Simulation summary

formula & symmetry & case & measured & method & remark & result \\
\hline
GeSSe & P2/m & atomically thin sheet, N = 2 layers & - & PBE+D3(BJ) & - & cleavage energy 0.37 J/m² \\
PdSb$_2$ (palladium diantimonide) & Pa$\bar{3}$ & (001) facet, 9.7 Å thick layer & - & vdW-DF-C09 & - & density of states within about 0.2 eV of the Fermi level 0.427 states/eV per atom \\
IrPtSi$_2$ & P2$_1$/m & $\mathrm{C_{i}}^{0}$, 32-atom supercell & - & rev-vdW-DF2 & - & density of states within about 0.4 eV of the Fermi level 0.195 states/eV per atom \\
CdSbS$_2$Br & C2/m & $\mathrm{Al_{Cd}}$ (next to 4 Br and 2 S), 1-in-6 replacement & - & DFT-r2SCAN & - & computed widest gap near the Fermi level 1.743 eV; computed gap between filled and empty levels 0.000 eV \\
AlCu & R$\bar{3}$m & $\mathrm{Pd_{Cu}}$, 1-in-16 replacement & - & PET-OMat-S (machine-learned potential) & - & substitution energy -1.22 eV \\
Zr$_2$TiSe$_6$ & C2/m & - & - & rev-vdW-DF2 & - & density of states within about 0.2 eV of the Fermi level 0.175 states/eV per atom \\
zinc-blende cadmium selenide & - & - & CdSe (α (hexagonal), P63mc): formation enthalpy -136 kJ/mol (298 K) & DFT (LDA) & doubtful: it includes the strain energy of another functional's geometry & formation energy -0.51 eV per atom \\
ordered Mg$_{0.25}$Cd$_{0.75}$O & Amm2 & - & - & DFT-r2SCAN & - & density 5.567 g/cm³; mean distance to the nearest neighbour 2.076 Å; lattice constant a 3.513 Å; lattice constant b 8.686 Å; lattice constant c 8.318 Å; mean distance from Cd to its 4 nearest neighbours 2.201 Å \\
Hg4S2SeTe & Cm & (010) surface, 8.6 Å film & - & DFT (LDA) & doubtful: it includes the strain energy of another functional's geometry & surface energy 0.35 J/m² \\
ordered MoSe$_{1.5}$Te$_{0.5}$ & P3m1 & $\mathrm{Br_{Se}}$ (site 1 of 3), doped at 1 in 12, biaxially strained by -3% in the (0001) plane & MoSe1.5Te0.5 (alloy, P63/mmc): optical gap 1.42 eV (1 layer, photoluminescence peak) & PBE+D3(BJ) & - & computed widest gap near the Fermi level 0.327 eV; computed gap between filled and empty levels 0.000 eV \\
CdCl2 & P-4m2 & sheet, 3 layers & - & DFT (LDA) & - & cleavage energy 0.27 J/m² \\
ordered InSe$_{0.5}$S$_{0.5}$ & R3m & - & - & PBEsol+D3(BJ) & - & electron effective mass 0.10 electron masses \\